Calculations on three-coordinated fluorine in 2-nm-thick HfO2 on top of 1.1-nm-thick SiO2 with a dipole potential step of +0.2 V with HSE06 trap levels in multiphonon rate equations with Poisson's equation yield a log10 of the gate threshold voltage drift in mV of -0.980.

With r²SCAN+rVV10, we obtain for CaSc2Se4 in Pnma an E_form of -2.07 eV per atom.

With DFT-r2SCAN, we obtain for LaY2Pd in Pnma, no. 62 a mean atomic volume of 29.9 Å3/atom.

With DFT-r2SCAN, we obtain for Ru4SiP in P21/m (remark: the magnetic order is undecided) a largest local moment of 0.38 μB, a net magnetization of 0.13 T, an unsigned degree of spin polarisation at E_F of 29 % and an energy change from FM to the most stable non-FM ordering of 4 meV per magnetic atom.

With DFT-r2SCAN, we obtain for BaZn4O5 in Cmmm, no. 65 a hydrogenic donor binding energy of 7.22 meV, an a_B* of a hydrogen-like donor of 39.1 Å and a static permittivity ε_s in the screened Coulomb potential of a point charge of 26.5.

Calculations on CaCrO4 in I41/amd with DFT-HSE06 yield a calculated VBM–CBM gap of 3.68 eV.

With DFT-PBEsol, we obtain for SrAlSi in P63/mmc an E_form of -0.41 eV per atom.

With DFT-r2SCAN, we obtain for URuSb2 in P4/nmm, no. 129 an E_form of -0.52 eV per atom.

With r²SCAN+rVV10, we obtain for CsRh2As2 in I4/mmm a mean atomic volume of 23.4 Å3/atom.

Calculations on Si(111) terminated with 2/3 Cl and 1/3 NC with VASP (HSE06) yield an ionization energy I of 7.14 eV and an electron affinity χ of 5.97 eV.

Calculations on the (110) surface of TaMo in Pm-3m with r²SCAN+rVV10 yield a workfunction of 4.77 eV.

Calculations on K2ZnP2O7 (potassium zinc pyrophosphate) in C2, no. 5 with DFT-r2SCAN yield a mean atomic volume of 15.6 Å3/atom. As measured, K2ZnP2O7 (P42/mnm) has a volume of 14.56 Å³/atom (diffraction).

With r²SCAN+rVV10, we obtain for the (0001) facet of BaZrO3 (barium zirconate) in R-3, no. 148 a surface energy per unit area of 0.73 J m-2.

With DFT-r2SCAN, we obtain for FeBe4Al in F-43m, no. 216 a magnetization M of 0.00 μ_B/atom.

Calculations on PbCu2GeS4 in P3_121, no. 152 with r²SCAN+rVV10 yield a mean atomic volume of 20.3 Å3/atom.

Calculations on CsTcO4 (cesium pertechnetate) in Pnma, no. 62 with DFT-r2SCAN yield an E_form of -1.87 eV per atom.

With DFT-r2SCAN, we obtain for Sr3GdAl8 in R3m a theoretical density of 3.89 g/cm³, an E_hull (compound itself excluded from the hull) of 36 meV per atom, a crystal binding energy relative to isolated atoms of 3.51 eV per atom and a total density of states (TDOS) at E_F of 0.42 per eV per atom.

Calculations on Ga3InSb4 deformed to −1.7% strain with VASP (mBJ) yield a log₁₀ C_n (direct Auger) of -28.23 cm⁶/s, a log10(direct Auger coefficient C_p) of -26.93 cm⁶/s and a min(E_X, E_L) − E_Γ of 0.241 eV.

With DFT-r2SCAN, we obtain for B2 GdCu a largest local moment of 7.19 μB, a net magnetization of 0.00 T, an unsigned degree of spin polarisation at E_F of 0.0 % and an energy change from FM to the most stable non-FM ordering of -52 meV per magnetic atom.

With r²SCAN+rVV10, we obtain for AgCuI2 in I-42d, no. 122 a magnetization M of 0.00 μ_B/atom.

Calculations on UAl3Si in P2/m, no. 10 with DFT-r2SCAN yield a calculated VBM–CBM gap of 0.00 eV.

With DFT-r2SCAN, we obtain for CdZn3Se4 in P-43m, no. 215 a magnetization M of 0.00 μ_B/atom.

Calculations on SbPO4 (antimony phosphate) in P2_1/m, no. 11 with DFT-HSE06 yield a calculated VBM–CBM gap of 5.50 eV.

With DFT-PBE, we obtain for ScGa in Cmcm, no. 63 an E_form of -0.60 eV per atom.